Simulation summary

ZrTi3Si4 [P21/m], +0.75% uniaxial strain along [010] by DFT (PBEsol) → calculated band gap 0.00 eV
ZnP₄ [No. 92] by PBE0@PBE → calculated band gap 1.94 eV
GeSiN₂O [No. 9], (001)-plane biaxial strain: +1.5% by DFT (PBE) → calculated band gap 3.40 eV
vacancy-ordered double perovskite Cs₂PtCl₆ [No. 225] by WC → calculated band gap 1.98 eV [experiment: optical gap = 2.16 eV (powder)]
Cs-I, (111)-plane biaxial strain: -1.5% by DFT (PBEsol) → calculated band gap 0.00 eV [experiment: unstrained Cs (bcc, Im-3m): band gap = 0 eV (a metal, no gap)]
Cd₄SSe₂Te [No. 156], (0001)-plane biaxial strain: -1% by DFT (PBEsol) → calculated band gap 0.00 eV
HfZr₂TiO₈ [No. 38] by HSEsol → calculated band gap 4.36 eV
HfZrN2 [P-6m2], -1% biaxial strain in the (0001) plane by DFT (PBE) → calculated band gap 0.00 eV
Cs₂SiF₆ [No. 225], uniaxial strain ∥ [111]: +2% by GW (G0W0 from PBEsol) → calculated band gap 11.06 eV
ordered WS₁.₂₅Se₀.₇₅ [No. 8], Cm ordering, 45% unlike pairs by HSE06@PBE → calculated band gap 1.31 eV
BaSrTi₂O₆ [No. 99], +3% biaxial (001) strain at constant perpendicular cell length by PBE0 → calculated band gap 3.94 eV [experiment: Ba0.5Sr0.5TiO3 (alloy, Pm-3m): optical gap = 3.05 eV (film, spin-coated at 5500 rpm on Si(100), annealed 850 C, reflectance Tauc plot)]
PbCdSeTe [R3m], +3% uniaxial strain along [11-20] by mBJ → calculated band gap 0.56 eV
HfZrPtP [No. 11] by PW91 → calculated band gap 0.00 eV
ordered Mg₀.₂₅Zn₀.₇₅S [No. 156], +3% biaxial (0001) strain at constant perpendicular cell length by HSEsol → calculated band gap 3.23 eV [experiment: Mg0.25Zn0.75S (alloy, P63mc): band gap = 3.95 eV (film, 300 K, optical transmission)]
GeSnHf₂O₆ [No. 123], at a pressure of 2 GPa by DFT (PBEsol) → calculated band gap 1.56 eV
Tl₆NbAsSe₈ [No. 215], -3% biaxial (001) strain at constant perpendicular cell length by HSE06@PBE → calculated band gap 1.10 eV
YTiZr₂ [No. 156], (0001)-plane biaxial strain: -1% by DFT (PBE) → calculated band gap 0.00 eV
Ta₃NbTi₂C₆ [No. 6], (001)-plane biaxial strain: +2.25% by SCAN → calculated band gap 0.00 eV
Mg₆SnZnSe₈ [No. 12] by HSE06@PBE → calculated band gap 0.78 eV
WN [No. 186], (101̄0)-plane biaxial strain: +2.4% by DFT (PBE) → calculated band gap 0.00 eV
tetragonal perovskite PbTiO₃, (110)-plane biaxial strain: -1% by PBE0 → calculated band gap 3.92 eV
Li₃ZnSn [No. 160], uniaxial strain ∥ [0001]: +3.6% by DFT (PBEsol) → calculated band gap 0.00 eV
ordered In₀.₅Al₀.₅P [No. 115] by HSE06@PBE → calculated band gap 2.17 eV [experiment: In0.5Al0.5P (zincblende random alloy, F-43m): smallest direct gap = 2.6 eV (film, low-temperature optical absorption)]
HfZrGeSiO₈ [No. 82] by HSE06@PBE → calculated band gap 6.12 eV
wurtzite GaN [No. 186] by DFT (r2SCAN) → calculated band gap 2.30 eV [experiment: band gap = 3.42 eV (wurtzite, 300 K)]
ZrNb₂N₃ [No. 164], at the lattice parameters of TaNb₂N₃ by DFT (r2SCAN) → calculated band gap 0.00 eV
ZnSiO₃ [No. 72], +1.5% uniaxial deformation along [100], cell otherwise fixed by DFT (PBEsol) → calculated band gap 3.41 eV
InSb₃Se₃Te₃, ultrathin sheet by DFT (PBE) → calculated band gap 0.52 eV
Mg3Cd2Zn3Te8 [Cmm2] by DFT (PBEsol) → calculated band gap 1.39 eV
La₂YAl₃O₉ [No. 65], at a pressure of 6 GPa by PBE0@PBE → calculated band gap 5.74 eV
β-Ge₃N₄, P63 before optimization by HSE06@PBE → calculated band gap 3.31 eV
InS, ultrathin sheet by DFT (PBE) → calculated band gap 1.71 eV